Calculated properties

We ran HSE06@PBE on SnSi2 (space group Imm2, no. 44) and found that its theoretical electronic band gap is 0.81 eV.

We ran GGA-PBE on GaHf (space group P-6m2, no. 187) and found that its theoretical electronic band gap is 0.00 eV.

We ran HSE06+D3(BJ) on Al5PAs4 (space group Imm2) and found that its theoretical electronic band gap is 2.10 eV.

When SbI3Cl3F5 (space group P1) is calculated with PBE0, the theoretical electronic band gap is 3.40 eV.

When Ta2C (tantalum hemicarbide) (space group P-31m, no. 162) is calculated with LDA, the theoretical electronic band gap is 0.00 eV. Experimentally, Ta2C (hexagonal) has a band gap of 0 eV (metallic, no gap).

When trirutile-type Bi2MgO6 is calculated with LAK (remark: doubtful: the gap is so narrow that the bands may be crossed or inverted), the theoretical electronic band gap is 0.11 eV. Experiment gives Bi2MgO6 (P42/mnm) a band gap of 1.66 eV (trirutile, powder, UV-Vis diffuse reflectance).

We ran GGA-PBE on PdPtSi2(0 1 0) (space group Pmn2_1, no. 31) (d_slab = 11.1 Å) and found that its theoretical electronic band gap is 0.00 eV.

When a 2D form of PbBr2 (lead bromide) (space group R-3m, no. 166) (1L nanosheet) is calculated with LDA (VWN), the theoretical electronic band gap is 2.67 eV. In the lab, bulk PbBr2 (Pnma) shows a band gap of 4.1 eV (8 K, two-photon excitation spectroscopy).

We ran SCAN on NaLiTaNbO6 (space group C2) and found that its theoretical electronic band gap is 4.33 eV.

When RuWAl(11-20) (space group P3m1, no. 156) (d_slab = 5.7 Å) is calculated with GGA-PBE, the theoretical electronic band gap is 0.00 eV.

When PbZrGeSiO8 (space group I-4, no. 82) is calculated with B3LYP, the theoretical electronic band gap is 3.19 eV.

When a 2D form of Mo2S3Te is calculated with LDA, the theoretical electronic band gap is 1.47 eV.

We ran HSEsol on a 2D form of Sb2S3 (antimony trisulfide) (space group R-3m, no. 166) (1L nanosheet) and found that its theoretical electronic band gap is 1.16 eV. Measurements on bulk Sb2S3 (orthorhombic, Pnma) find a band gap of 1.7 eV (300 K).

We ran GGA-PBEsol on a (001) film of Sc2InN3 (about 10 Å thick ({110} on the underlying cubic axes), with Ga for the outermost Sc) and found that its theoretical electronic band gap is 0.00 eV.

When zinc-blende aluminum antimonide is calculated with GGA-PBE, the theoretical electronic band gap is 1.22 eV. Measurements on AlSb (F-43m) find a band gap of 1.6 eV (sphalerite, 298 K).

When AuCo(1 1 0) (space group P4/mmm, no. 123) (d_slab = 5.9 Å) is calculated with r²SCAN, the theoretical electronic band gap is 0.00 eV.

We ran HSE06@PBE on Cd4TeSSe2 (space group Cm, no. 8) and found that its theoretical electronic band gap is 1.06 eV.

We ran revPBE on L12 Ag3Mg(1 1 1) (d_slab = 9.4 Å) and found that its theoretical electronic band gap is 0.00 eV.

When Cr2VO6 (space group P4_2/mnm, no. 136) is calculated with rSCAN, the theoretical electronic band gap is 0.00 eV.

When a (10-10) slab of ZnTe (zinc telluride) (space group P6_422, no. 181) (d_slab = 9.9 Å) is calculated with HSE06@PBE, the theoretical electronic band gap is 1.57 eV. When bulk ZnTe (phase not stated) is measured, the band gap is 2.26 eV (300 K, direct; zincblende and wurtzite not distinguished).

We ran GGA-PBE on Ge2SnN4 (space group Cc, no. 9) and found that its theoretical electronic band gap is 0.63 eV.

We ran PBE+U on CrLi2F6 (space group P4_2/mnm, no. 136) and found that its theoretical electronic band gap is 1.11 eV.

When Ga3AlPSb3 (space group Pm, no. 6) is calculated with GGA-PBEsol, the theoretical electronic band gap is 0.00 eV.

When La2Zr2O7 (space group Fd-3m) is calculated with HSE, the theoretical electronic band gap is 5.55 eV.